Compound; Symmetry; experiment; Method; Remark; Result
InCr3Se6; No. 148; -; r2SCAN meta-GGA; -; "hole mass in the heaviest direction 1.26 mₑ; holes' distance to the next band at their edge 0.30 eV; electrons' least distance to the next band, among the states near their edge 0.66 eV; holes' least distance to the next band, among the states near their edge 0.20 eV"
Ti2InB2; P63/mmc; -; r²SCAN+rVV10; -; "density 6.02 g/cm³; cohesive energy 5.83 eV/atom; states at Fermi level 0.294 per eV per atom"
CsGaO2; I-42d; -; the Bethe-Salpeter equation (on r²SCAN's bands); -; "binding energy of the lowest singlet exciton by the Bethe-Salpeter equation 0.476 eV; height of the lowest singlet exciton above the lowest triplet 182.1 meV"
ZrO(SO4); No. 119; -; an optimally tuned hybrid (PBE-based, with a spin-orbit correction); -; calculated excess of the least direct gap over the band gap, by the optimally tuned hybrid 0.00 eV
CaIn2Pb; P4/mmm; -; r2SCAN meta-GGA; -; net magnetic moment 0.00 μB per atom
YNiB4; Cmmm; -; DFT-LDA; -; net magnetic moment 0.00 μB per atom
BaBiCuS3; No. 11; -; r2SCAN meta-GGA; -; "density 5.53 g/cm³; energy above competing phases 9 meV/atom; cohesive energy 3.93 eV/atom"
NbSiB; Cmcm; -; r2SCAN meta-GGA; -; "density 6.22 g/cm³; energy above competing phases 40 meV/atom; cohesive energy 6.37 eV/atom; states at Fermi level 0.13 per eV per atom"
CaSiAsBr3; P3m1; -; r²SCAN+D3; -; "density 3.70 g/cm³; energy above competing phases 76 meV/atom"
Li2CeBr2Cl4; No. 12; -; HSE06 hybrid DFT; -; calculated band gap 2.75 eV
LiAg2AlF6; No. 225; -; r2SCAN meta-GGA; without LO-TO splitting; highest zone-center phonon frequency 588 cm⁻¹
InBrF2; C2/m; -; r2SCAN meta-GGA; -; electronic permittivity 2.77
(HF)3(NF3); No. 146; -; r²SCAN+rVV10; -; net magnetic moment 0.00 μB per atom
Na2CdGeS4; No. 82; -; HSE06 hybrid DFT; -; calculated band gap 3.41 eV
LiNbO3-type FeGaO3; -; "FeGaO3 (Pna21): ordered moment 4.5 μB (for Fe, Fe2 site); FeGaO3 (orthorhombic Pc2_1n, Pna21): saturation moment per atom 0.09 μB (ceramic, 5 K, vibrating sample magnetometry)"; r²SCAN+U; -; "largest atomic moment 3.93 μB; magnetisation 0.00 T; lead of parallel spins over the best other order -148 meV per magnetic atom"
Hg2IF3; No. 8; -; r²SCAN+D4; -; "density 8.03 g/cm³; energy above competing phases 87 meV/atom"